DFT results

CuCsSe in Cmcm, No. 63 by MACE-MPA-0 (machine-learned potential) (remark: without LO-TO splitting) → top optical phonon 301 cm⁻¹
Cd6Te5Se in Cm, +2.25% biaxial strain in the (010) plane, other dimensions held by bond-order (force field) (remark: without LO-TO splitting) → top optical phonon 190 cm⁻¹
polonium dioxide in Fm-3m, No. 225, (001) biaxial strain, ε = +3% by r2SCAN (remark: without LO-TO splitting) → top optical phonon 470 cm⁻¹
Cd$_3$LiCsO$_4$ in Cm, No. 8 by PBEsol (remark: without LO-TO splitting) → top optical phonon 497 cm⁻¹
AlScSb$_2$S$_6$ in R3m, No. 160 by rVV10 (remark: without LO-TO splitting) → top optical phonon 356 cm⁻¹
Ta$_2$Zr$_2$SiGe in Imma, No. 74, (001) biaxial strain, ε = +2% by PBEsol (remark: without LO-TO splitting) → top optical phonon 343 cm⁻¹
RbGeH2 in C2 by MACE-MPA-0 (machine-learned potential) (remark: without LO-TO splitting) → top optical phonon 1683 cm⁻¹
Ge1 I3 Tl1 in R-3, no. 148, using the TlSnI3 cell parameters by r2SCAN (remark: without LO-TO splitting) → top optical phonon 170 cm⁻¹
Sn$_2$Si$_3$C$_4$Ge in P3m1, No. 156, ε_[11-20] = -0.5%, uniaxial by PET-MAD-S 1.6 (machine-learned potential) (remark: without LO-TO splitting) → top optical phonon 864 cm⁻¹
HgBe$_3$Te$_4$ in P-43m, No. 215 by PET-OMAD-S (machine-learned potential) (remark: without LO-TO splitting) → top optical phonon 466 cm⁻¹
Ru$_2$MgGe$_2$ in I4/mmm, No. 139 by MACE-MPA-0 (machine-learned potential) (remark: without LO-TO splitting) → top optical phonon 263 cm⁻¹
Be$_2$LiNaSb$_2$ in P-3m1, No. 164, +3.6% [11-20] uniaxial strain, lateral dimensions fixed by PET-OMAD-S (machine-learned potential) (remark: without LO-TO splitting) → top optical phonon 454 cm⁻¹
V$_2$WTaC$_4$ in P2/m, No. 10 by PET-OMat-S (machine-learned potential) (remark: without LO-TO splitting) → top optical phonon 703 cm⁻¹
Zr8Pt2AgAu in I4/mmm, -2.4% biaxial strain in the (100) plane, other dimensions held by r2SCAN (remark: without LO-TO splitting) → top optical phonon 248 cm⁻¹
Pb$_3$Mg$_2$ in R-3m, No. 166 by HSE06 (remark: without LO-TO splitting) → top optical phonon 215 cm⁻¹
In$_2$Ti$_6$O in Fm-3m, No. 225 by r2SCAN (remark: without LO-TO splitting) → top optical phonon 413 cm⁻¹
Ba2CuAgCd2S5 in Cm, +2.25% biaxial strain in the (001) plane, other dimensions held by PBEsol (remark: without LO-TO splitting) → top optical phonon 291 cm⁻¹
Pb$_2$Cd$_4$Se$_5$Te in P3m1, No. 156, at p = 0.5 GPa by SevenNet-0 (machine-learned potential) (remark: without LO-TO splitting) → top optical phonon 176 cm⁻¹
HgPbSeTe in P3m1, No. 156, keeping the CdHgSeTe lattice by PET-OMat-S (machine-learned potential) (remark: doubtful: a control may not isolate what it is meant to, or may not be quite as described; without LO-TO splitting) → top optical phonon 161 cm⁻¹
PtBa$_4$P in P2/m, No. 10, (010) biaxial strain, ε = +0.5% by HSE06 (remark: without LO-TO splitting) → top optical phonon 205 cm⁻¹
NbHf$_3$C$_2$N$_2$ in P-6m2, No. 187 by HSE06 (remark: without LO-TO splitting) → top optical phonon 740 cm⁻¹
Sr2CaTe3 in P-3m1 by PBEsol (remark: without LO-TO splitting) → top optical phonon 199 cm⁻¹
PbO2 in Pnnm, at 1.5 GPa by MACE-MPA-0 (machine-learned potential) (remark: without LO-TO splitting) → top optical phonon 608 cm⁻¹ [measured: PbO2 (P42/mnm) at ambient pressure: highest zone-centre phonon 653 cm⁻¹ (Raman)]
TiMo in Pm-3m, No. 221 by PET-OMat-S (machine-learned potential) (remark: without LO-TO splitting) → top optical phonon 243 cm⁻¹